1. α-Sr2VO4 (I4/mmm): r2SCAN+rVV10 magnetic moment 0.14 μ_B/atom
2. wolframite-type nickel tungstate, (001) biaxial strain, ε = -1%: DFT-PBEsol (remark: not the ground state) V/N 10.3 Å^3/atom [experimental value: unstrained NiWO4 (P2/c): volume 10.65 Å³/atom (diffraction)]
3. SrCuIn2Ge (I4mm), with the lattice vectors of SrAuIn2Ge: hybrid DFT (HSE06) calculated VBM–CBM gap 0.00 eV
4. InAl3Sb2As2 (Cm), (010) biaxial strain, ε = +1.6%: r2SCANh calculated VBM–CBM gap 0.59 eV
5. Y3LiAl2 (P4/mmm): DFT (r2SCAN) ΔHf -0.31 eV atom⁻¹
6. PtCuPTe2 (Cmc21): DFT-PBEsol V/N 21.1 Å^3/atom
7. Fe2Zn2OTe3 (C222): optB86b-vdW electronic density of states near the Fermi level (within about 0.4 eV) 0.727 states/eV per atom, maximum local spin moment 2.457 μ_B
8. Sr3FeCu2O6 (C2/m): DFT (LDA) electronic density of states near the Fermi level (within about 0.4 eV) 0.232 states/eV per atom, near-EF spin polarization -42.26 %, maximum local spin moment 2.564 μ_B
9. Mg6TeS5 (Cm): DFT (LDA) (remark: doubtful: it includes the strain energy of another functional's geometry) ΔHf -1.28 eV atom⁻¹
10. Mn2N (dimanganese nitride) (P63/mmc): HISS elastic constant C33 762.2 GPa, elastic constant C44 181.2 GPa, Poisson's ratio from the Hill-averaged bulk and shear moduli 0.202, vL (polycrystal) 8.360 km/s, polycrystalline transverse sound velocity 5.112 km/s, Debye temperature from elastic wave velocities 820.5 K
11. HgAl4As4S (R3m): DFT-PBEsol direction-averaged hole mass mh (harmonic mean) 0.222 mₑ
12. MnPtO4 (P-1): optB88-vdW magnetic moment 0.00 μ_B/atom
13. Cs2Pb2I2Cl3Br (Amm2), +1.8% shear strain between [100] and [001]: DFT (LDA) energy difference ΔE with respect to the unstrained lattice 0.108 meV per atom, τ_shear 0.061 GPa
14. β-gallium selenide, uniaxial [1-100] strain of -1.5%: r2SCAN+D3(BJ) energy difference ΔE with respect to the unstrained lattice 1.674 meV per atom, σ (uniaxial, tension positive) -1.462 GPa
15. chalcopyrite CuBSe2 (I-42d), -4.5% biaxial strain in the (100) plane: DFT-PBEsol energy difference ΔE with respect to the unstrained lattice 32.49 meV per atom, average in-plane normal stress (+ tensile, − compressive) -7.152 GPa
16. InGaAsSb (P4mm), biaxially strained by +1.5% in the (001) plane, cell otherwise fixed: DFT-PBEsol electronic density of states near the Fermi level (within about 0.2 eV) 0.373 states/eV per atom, mean magnitude of the group velocity on the Fermi surface 8.032 10⁵ m/s, isotropically averaged Drude plasma energy 5.456 eV, ωp (basal plane) 6.478 eV, bare c-axis plasma frequency ωp,c 2.317 eV, (ρλ)_avg over directions 15.16 10⁻¹⁶ Ω m²
17. NiAs-type AlAs (P63/mmc): sX-LDA electronic density of states near the Fermi level (within about 0.2 eV) 0.163 states/eV per atom, mean magnitude of the group velocity on the Fermi surface 7.606 10⁵ m/s
18. AgCd2GaSe4 (Pmn21), with the lattice vectors of AgCd2GaS4: MACE-MPA-0 (machine-learned potential) (remark: without LO-TO splitting) top zone-centre optical mode 280 cm^-1
19. LaAuZnGa2 (I-4m2): DFT-PBEsol ΔHf -0.63 eV atom⁻¹
20. Hf3TiRh4Sb4 (P-43m): DFT-PBEsol V/N 19.8 Å^3/atom
21. RhPdZnAl (P4mm), with the lattice vectors of RhPdZnGa: DFT (r2SCAN) room-temperature resistivity 7.4 μΩ-cm
22. Ga2NSb (Pmc21), uniaxial [100] strain of -2.4%: DFT (LDA) electronic density of states near the Fermi level (within about 0.2 eV) 0.232 states/eV per atom
23. La2TaNb3Ru6 (I4mm): BEEF-vdW (remark: doubtful: the cell and its end members may not have kept one structure) alloy formation enthalpy from the P4/mmm parent compounds LaNb2Ru3 and LaTa2Ru3 0.067 meV per atom
24. MgNiPdAl (I4/mmm): DFT-PBEsol electronic density of states near the Fermi level (within about 0.4 eV) 0.436 states/eV per atom, GH 43.62 GPa, VRH-averaged elastic modulus E 117.0 GPa, highest phonon frequency at q = 0 for the cell used in the calculation 337.7 cm^-1, alloy formation enthalpy from the P4/mmm parent compounds MgNi2Al and MgPd2Al 21.94 meV per atom, Poisson's ratio from the Hill-averaged bulk and shear moduli 0.341
25. SrGe4Se2S3 (Immm): PET-OMAD-S (machine-learned potential) V/N 21.7 Å^3/atom
26. In3Ga2P3Sb2 (R3m): DFT (r2SCAN) V/N 27.0 Å^3/atom
27. WMoNiAl (F-43m), with the lattice vectors of TaMoNiAl: DFT (r2SCAN) (remark: without LO-TO splitting) top zone-centre optical mode 298 cm^-1
28. RhPtSi (F-43m): DFT (LDA) electronic density of states near the Fermi level (within about 0.2 eV) 0.312 states/eV per atom, mean magnitude of the group velocity on the Fermi surface 9.296 10⁵ m/s, GH 89.48 GPa, VRH-averaged elastic modulus E 239.9 GPa, elastic constant C11 462.1 GPa, elastic constant C12 144.8 GPa
29. SrCaO2 (R-3m), (11-20) biaxial strain, ε = -3%: DFT (r2SCAN) c-axis lattice parameter 16.81 Å, density ρ 4.440 g cm⁻³, average nearest-neighbor distance 2.392 Å, minimum distance from Ca to its nearest neighbors 2.363 Å, distance from Ca to its farthest first-shell neighbor 2.444 Å, strain perpendicular to the (11-20) plane 2.069 %
30. Mg3Pd2AuGa3 (P-62m): DFT (r2SCAN) room-temperature resistivity 15.6 μΩ-cm
31. AlRhF6 (R-3), uniaxial [1-100] strain of +1.5%: DFT-PBEsol (remark: without LO-TO splitting) top zone-centre optical mode 646 cm^-1
32. CdIn2SnO6 (R3), +1.5% uniaxial strain along [1-100]: SevenNet-0 (machine-learned potential) V/N 13.5 Å^3/atom